SevenNet-0 (machine-learned potential) gives Ta2WO8 (Cm) (biaxial ε∥ = +1.5%, (001) plane) a volume of 14.6 Å³/atom.
r2SCAN+SOC predicts that Nb2Pt (I4/mcm) (biaxial ε∥ = -1.6%, (001) plane) has a volume of 17.3 Å³/atom.
PET-OMAD-S (machine-learned potential) predicts that CaRhSi3 (I4mm) has a volume of 16.8 Å³/atom.
HISS predicts that MgMnPt4Au2N2 (I4/mmm) (remark: not the ground state) has a volume of 14.0 Å³/atom.
LC-ωPBE gives Y2Ga2AlN5 (R3m) a volume of 13.5 Å³/atom.
r2SCAN+SOC gives HfSiO4 (I41/amd) (+1% biaxial strain in the (100) plane) a volume of 10.9 Å³/atom. In the lab, unstrained HfSiO4 (I41/amd) shows a volume of 10.73 Å³/atom (diffraction).
r2SCAN+rVV10 predicts that TiMo3Se2Te6 (P3m1) ([1-100] axis strained uniaxially by +1%) has a volume of 25.0 Å³/atom.
DFT-LDA gives CrMn2Ru (Fm-3m) (remark: doubtful) a volume of 11.6 Å³/atom.
DFT (PBEsol) predicts that Zn3SSe2 (P3m1) has a volume of 21.2 Å³/atom.
PET-MAD-S 1.6 (machine-learned potential) predicts that Fr2WOCl5 (I4mm) has a volume of 29.8 Å³/atom.
DFT (r2SCAN) predicts that Ba4As (Pm-3m) has a volume of 56.6 Å³/atom.
GFN1-xTB (tight binding) gives In3Al2P3As2 (Imm2) (biaxial ε∥ = +2%, (001) plane) a volume of 24.8 Å³/atom.